DFT results

r²SCAN gives SmMnC2 in Amm2 a density of 7.08 g/cm³, an energy above competing phases of -30 meV/atom and a states at Fermi level of 0.29 per eV per atom.

GGA-PBE gives LiVO(O2)2 in Imm2 a calculated least direct gap of 0.35 eV.

r2SCAN+U gives CuFeF4 in Pc a net magnetic moment of 0.00 μB per atom.

r2SCAN+rVV10 predicts that Be3N2 in P-4m2 has a volume of 6.8 Å³ per atom. Measurements on Be3N2 (Ia-3) find a volume of 6.75 Å³/atom (diffraction).

r2SCAN+rVV10 predicts that Sc3CNF2 in P21/m has a bulk modulus of 98 GPa.

r2SCANh gives MnCuAsS in Cmcm a band gap by r2SCANh of 0.76 eV and an excess of the least direct gap over the band gap by r2SCANh of 0.00 eV.

HSE predicts that Li47N11Te7 in P1 has a calculated least direct gap of 3.18 eV and a calculated band gap with spin-orbit coupling of 3.10 eV.

r²SCAN predicts that α-Pb3V2O8 in C2 has a net magnetic moment of 0.00 μB per atom.

HSEsol gives CsInSnCl6 in P21/c a net magnetic moment of 0.00 μB per atom.

r²SCAN predicts that Ba4Cd3O4S3 in R3m has a formation energy of -2.01 eV per atom.

GGA-PBE predicts that LaCrO3 in R-3 has a largest atomic moment of 2.40 μB, a magnetisation of 0.00 T and a lead of parallel spins over the best other order of -1 meV per magnetic atom. As measured, LaCrO3 (orthorhombic perovskite, Pnma) has an ordered moment of 2.5 μB (for Cr, neutron diffraction).

r²SCAN predicts that antiperovskite Mn4N in Pm-3m has a largest atomic moment of 4.24 μB, a magnetisation of 1.08 T, a size of the spin polarisation at Fermi level of 19 % and a lead of parallel spins over the best other order of -172 meV per magnetic atom. As measured, Mn4N (Pm-3m) has an ordered moment of 3.9 μB (for Mn, corner site, neutron diffraction) and a saturation magnetisation of 0.23 T (cubic, 298 K).

GGA-PBEsol gives KPbIF2 in I4mm (compare: structure) a band gap in PBEsol of 2.63 eV.

HSE06+D3 predicts that HfGeBr6 in R-3 has a net magnetic moment of 0.00 μB per atom.

r²SCAN predicts that FeRhTe in F-43m has a formation energy of -0.13 eV per atom.

r2SCAN+rVV10 gives CdSnSb2 in Pmc21 a formation energy of -0.03 eV per atom.

r2SCAN+rVV10 gives Na2Se in P4/nmm a volume of 24.0 Å³ per atom. As measured, Na2Se (Fm-3m) has a volume of 26.31 Å³/atom (diffraction).

HSE06 with spin-orbit coupling predicts that Na4HgSb2 in R-3m has an excess of the least direct gap over the band gap by HSE06 with spin-orbit coupling of 0.24 eV and a narrowing of HSE06's band gap by spin-orbit coupling of 0.21 eV.

the RPA on the volume (on PBEsol's orbitals) gives ordered ZnSe0.5S0.5 in P-4m2 a volume by the RPA of 21.21 Å³ per atom.

an optimally tuned hybrid with spin-orbit coupling gives SrHgO2 in R-3m a calculated band gap of 4.86 eV.

r²SCAN gives the (103) MgCu2Si2 surface in I4/mmm a surface energy of 1.18 J/m².

r2SCAN+U gives FeO(SeO4) in P4/n a volume of 11.3 Å³ per atom.

GGA-PBE predicts that Au2TiIn in Fm-3m has a volume of 18.5 Å³ per atom. In experiments on it, the volume is 17.38 Å³/atom (diffraction).

r²SCAN gives YbMgGa in Pnma a density of 6.40 g/cm³, an energy above competing phases of 25 meV/atom, a cohesive energy of 2.63 eV/atom and a states at Fermi level of 1.19 per eV per atom.